Computed values

Formula	Symmetry	Case	Method	Remark	Result	measured
monoclinic Ag2 Br1 Cl3 Cs1 Rb1	Cm, no. 8	-	PBEsol	-	lowest optical phonon at the zone centre (negative if imaginary) 30.08 cm⁻¹; mean electronic relative permittivity 3.361; long-wavelength refractive index (mean over directions) 1.833	-
VGa	Cmcm	+0.75% biaxial strain in the (001) plane	r²SCAN	-	lattice constant a 2.713 Å; lattice constant b 10.12 Å; lattice constant c 4.085 Å; density 7.147 g/cm³; mean distance to the nearest neighbour 2.534 Å; shortest distance from V to its first shell of neighbours 2.541 Å	-
MgGa4As4Se	R3m	-	PBEsol	-	lowest optical phonon at the zone centre (negative if imaginary) 33.93 cm⁻¹	-
rhombohedral Al1 Ga3 N4	R3m, no. 160	-	r²SCAN	-	calculated band gap 2.6 eV	Al0.25Ga0.75N (alloy): optical gap = 4.2 eV (film, nanostructure, 10 K, approximate absorption edge, waveguide layer in GaN quantum dot heterostructure, photoluminescence excitation)
tetragonal Cd1 P2 Si1	I-42d, no. 122	ε_biax = +2% in the (100) plane	r2SCAN0	-	calculated smallest direct gap 2.942 eV	unstrained Cd1 P2 Si1 (chalcopyrite, I-42d): smallest direct gap = 2.65 eV (293 K, thermoreflectance)
NaLi5O6	Cm	-	RPA@r2SCAN	-	energy of mixing from LiO and NaO in the C2/m structure 18.61 meV/atom	-
hexagonal At2 H1 Sc1	P63/mmc, no. 194	-	PET-MAD-S 1.6+D3(BJ) (machine-learned potential)	-	shear modulus (Hill average) 18.91 GPa; Young's modulus (Hill average) 47.40 GPa; elastic constant C11 87.47 GPa; elastic constant C12 26.52 GPa; elastic constant C13 9.04 GPa; elastic constant C33 45.38 GPa	-
tetragonal Br2 Cs2 I2 Mg1	I4/mmm, no. 139	-	HSE06	-	calculated band gap 4.1 eV	-
AlGa2AsO7	Cm	on the lattice of AlGa2PO7	M06-SX	-	calculated smallest direct gap 6.005 eV	-
monoclinic Cd1 Hg1 S4 Zn2	Cm, no. 8	uniaxial strain ε = -0.75% along [010]	PBEsol	-	energy relative to the unstrained cell 0.252 meV/atom; uniaxial stress, positive in tension -0.489 GPa	-
orthorhombic As3 Ga2 P1 Sb2	Pmm2, no. 25	-	r²SCAN	-	lowest optical phonon at the zone centre (negative if imaginary) -78.72 cm⁻¹	-
orthorhombic Zn1 Zr3	Pmm2, no. 25	-	r²SCAN	-	density 6.691 g/cm³; mean distance to the nearest neighbour 3.010 Å; lattice constant a 3.113 Å; lattice constant b 5.055 Å; lattice constant c 5.347 Å; mean distance from the Zn site to its 12 nearest neighbours 3.091 Å	-
trigonal Be1 Se6 Zn5	P3m1, no. 156	-	PET-MAD-S 1.6 (machine-learned potential)	-	bulk modulus 62 GPa	-
orthorhombic Mo1 Si3 W2 Zr3	Amm2, no. 38	-	PET-OMat-S (machine-learned potential)	without LO-TO splitting	highest zone-center phonon frequency 414 cm⁻¹	-
tetragonal Be1 Te1	P4/nmm, no. 129	-	r2SCAN+rVV10	-	volume 24 Å³ per atom	-
monoclinic Pb4 S2 Se1 Te1	Cm, no. 8	-	MACE-MPA-0 (machine-learned potential)	doubtful: it relaxed to a cell whose proportions differ from the given one's by over 8%	volume 37 Å³ per atom	-
tetragonal Al1 As5 Ga2 In2	I-4m2, no. 119	ε_biax = -0.8% in the (001) plane	PBEsol	-	calculated smallest direct gap 0.266 eV	-
8H-ZnS	P63mc, no. 186	-	HSE06	without LO-TO splitting	highest zone-center phonon frequency 343 cm⁻¹	ZnS (F-43m): highest zone-centre phonon = 276.9 cm⁻¹ (inelastic neutron scattering at room temperature)
orthorhombic I3 Rb2 Tl1	Immm, no. 71	-	HSE06	-	lattice constant a 5.185 Å; lattice constant b 7.327 Å; lattice constant c 15.56 Å; density 4.246 g/cm³; mean distance to the nearest neighbour 3.630 Å; shortest distance from Tl to its first shell of neighbours 3.596 Å	-
monoclinic Al1 N4 Sc2 Y1	Pm, no. 6	-	PBEsol	-	mean electron effective mass 0.71 electron masses	-
CrB-type YSi	-	uniaxial strain ε = -1.5% along [010]	WC	-	density of states within about 0.2 eV of the Fermi level 0.519 states/eV per atom; mean Fermi velocity 4.407 10⁵ m/s; energy relative to the unstrained cell 3.215 meV/atom; uniaxial stress, positive in tension -3.214 GPa	-
trigonal Au1 Cu1 Te2	P3m1, no. 156	-	revTPSS	-	calculated band gap 0.0 eV	-
tetragonal Ge2 Pt3 Sn1 Ti3	I-4m2, no. 119	-	PBEsol	-	formation energy -0.9 eV per atom	-
BaEu4Y	P4/mmm	-	PBEsol	-	density of states within about 0.2 eV of the Fermi level 1.706 states/eV per atom; spin polarisation near the Fermi level 26.55 %; shear modulus (Hill average) 9.14 GPa; Young's modulus (Hill average) 23.20 GPa; elastic constant C11 32.72 GPa; elastic constant C12 0.34 GPa	-
orthorhombic Au1 Ba2 Sr1	Amm2, no. 38	-	PBEsol	-	density of states within about 0.2 eV of the Fermi level 0.993 states/eV per atom; mean Fermi velocity 2.481 10⁵ m/s; shear modulus (Hill average) 8.89 GPa; Young's modulus (Hill average) 22.63 GPa; Drude plasma energy (mean over directions) 2.301 eV; resistivity times mean free path, ρλ (mean over directions) 32.37 10⁻¹⁶ Ω m²	-
monoclinic Br6 P1 Rb1	C2/m, no. 12	ε_biax = -1.5% in the (001) plane	MS1	-	volume 36 Å³ per atom	-
rhombohedral Al5 As2 In1 N4	R3, no. 146	+2.4% (0001) biaxial strain, out-of-plane dimension fixed	PBEsol	-	static dielectric constant 15	-
trigonal Pb3 Se1 Te5 Zn3	P3m1, no. 156	P = 1.5 GPa	PBEsol	-	calculated band gap 0.0 eV	-
Sb4S5	P21	-	rVV10	-	calculated smallest direct gap 1.225 eV	-
A15 V3Ge	-	uniaxial strain ε = +1.2% along [110]	HSE06	-	calculated band gap 0.0 eV	unstrained V3Ge (A15, Pm-3n): band gap = 0 eV (a metal, no gap)
trigonal Cd5 Se4 Te2 Zn1	P3m1, no. 156	-	PBEsol	-	lowest optical phonon at the zone centre (negative if imaginary) 19.72 cm⁻¹; mean lattice thermal conductivity at 300 K 2.340 W/(m K); lattice thermal conductivity across the c axis at 300 K 2.477 W/(m K); mean lattice thermal conductivity at 300 K with a single isotope of each element 2.365 W/(m K)	-
rhombohedral Bi4 Se3	R-3m, no. 166	using the Sb4Se3 cell parameters	rVV10	without LO-TO splitting	highest zone-center phonon frequency 170 cm⁻¹	-